Simulation summary

With HSE06, we obtain for calcite-type nickel carbonate a lattice constant a of 4.598 Å and a lattice constant c of 14.805 Å. Measurements on it find a = 4.598, c = 14.723 Å (calcite type, 299 K, X-ray diffraction). Calculations on rhombohedral thallium arsenic selenide (R3m) with RPBE (remark: it relaxed far from the starting structure) yield a lattice constant a of 10.716 Å and a lattice constant c of 8.684 Å. In experiments on it, a = 9.87, c = 7.094 Å (single crystal, single-crystal X-ray diffraction). Calculations on orthorhombic sodium metasilicate (Cmc2₁) with LAK yield a lattice constant a of 10.464 Å, a lattice constant b of 6.036 Å and a lattice constant c of 4.777 Å. As measured, Na2SiO3 (Cmc21) has a = 10.43, b = 6.02, c = 4.81 Å (diffraction, on the paper's own axes). With HSE06+D3, we obtain for orthorhombic indium vanadate (Cmcm) a lattice constant a of 5.709 Å, a lattice constant b of 8.416 Å and a lattice constant c of 6.592 Å. As measured, it has a = 5.765, b = 8.542, c = 6.592 Å (diffraction, on the paper's own axes). With revTPSS, we obtain for cubic tricobalt tetrasulfide (Fd3̄m) a lattice constant a of 9.321 Å. As measured, it has a = 9.401 Å (linnaeite, spinel type, 298 K, X-ray diffraction). Calculations on full-Heusler AlVMn₂ with vdW-DF3-opt2 yield a lattice constant a of 5.767 Å. Experiment gives it a = 5.932 Å (L2_1). Calculations on B2 CoHf with r²SCAN+D3 yield a lattice constant a of 3.154 Å. In experiments on it, a = 3.165 Å (primitive cubic, powder, mechanically alloyed). Calculations on cubic calcium hexaboride (Pm3̄m) with revPBE yield a lattice constant a of 4.172 Å. In the lab, it shows a = 4.144 Å (CaB6 type). Calculations on B2 AlSc (Pm3̄m) with revTPSS yield a lattice constant a of 3.354 Å. Experimentally, it has a = 3.388 Å. With AM05, we obtain for Ba6BiB3S12 (P21/c) a lattice constant a of 12.864 Å, a lattice constant b of 21.022 Å, a lattice constant c of 8.384 Å and a cell angle β of 101.83 degrees. Calculations on LiV3O8 (P21/m) with HSE06+D3 yield a lattice constant a of 6.536 Å, a lattice constant b of 3.525 Å, a lattice constant c of 11.607 Å and a cell angle β of 104.60 degrees. With revPBE+D3, we obtain for orthorhombic PtCaO₃ (Cmcm) a lattice constant a of 3.155 Å, a lattice constant b of 9.861 Å and a lattice constant c of 7.371 Å. As measured, it has a = 3.126, b = 9.92, c = 7.351 Å (diffraction, on the paper's own axes). With vdW-DF3-opt2, we obtain for rhombohedral thallium bismuth telluride (R3̄m) a lattice constant a of 4.542 Å and a lattice constant c of 23.444 Å. In experiments on it, a = 4.509, c = 23.13 Å (F5_1). Calculations on LuCd4O(BO3)3 (Cm) with r²SCAN+rVV10 yield a lattice constant a of 7.896 Å, a lattice constant b of 15.654 Å, a lattice constant c of 3.426 Å and a cell angle β of 99.49 degrees. With LAK, we obtain for orthorhombic vanadium(III) oxychloride (Pmmn) a lattice constant a of 3.360 Å, a lattice constant b of 3.770 Å and a lattice constant c of 8.004 Å. In experiments on it, a = 3.3, b = 3.78, c = 7.91 Å (diffraction, on the paper's own axes). With BEEF-vdW, we obtain for monoclinic tellurium tetrachloride (C2/c) a lattice constant a of 17.618 Å, a lattice constant b of 10.779 Å, a lattice constant c of 15.730 Å and a cell angle β of 116.84 degrees. Calculations on C40 chromium disilicide with BEEF-vdW yield a lattice constant a of 4.397 Å and a lattice constant c of 6.348 Å. As measured, it has a = 4.424, c = 6.347 Å (single crystal, XRD). With HSEsol, we obtain for tetragonal lead(II) oxide (P4/nmm) a lattice constant a of 3.935 Å and a lattice constant c of 5.220 Å. Measurements on it find a = 3.947 Å (litharge (red, α, B10 type)). With rVV10, we obtain for tetragonal Au₂Er (I4/mmm) a lattice constant a of 3.743 Å and a lattice constant c of 9.104 Å. As measured, Au2Er (I4/mmm) has a = 3.665, c = 8.932 Å (CaC2 type). Calculations on orthorhombic Sr₂Si₅N₈ (Pmn2₁) with HSEsol yield a lattice constant a of 5.670 Å, a lattice constant b of 6.796 Å and a lattice constant c of 9.280 Å. Calculations on half-Heusler titanium cobalt antimonide with PBE+D3 yield a lattice constant a of 5.820 Å. In experiments on it, a = 5.883 Å (C1b half-Heusler, X-ray powder diffraction). Calculations on stannite-type CZTSe with PBEsol yield a lattice constant a of 5.662 Å and a lattice constant c of 11.318 Å. Experimentally, it has a = 5.681, c = 11.34 Å (stannite, 300 K). Calculations on Na2In2SiS6 (Cc) with optB88-vdW yield a lattice constant a of 12.124 Å, a lattice constant b of 7.769 Å, a lattice constant c of 12.327 Å and a cell angle β of 108.72 degrees. With AM05, we obtain for chalcopyrite silver aluminum telluride a lattice constant a of 6.305 Å and a lattice constant c of 12.149 Å. As measured, it has a = 6.309, c = 11.85 Å (chalcopyrite, 298 K).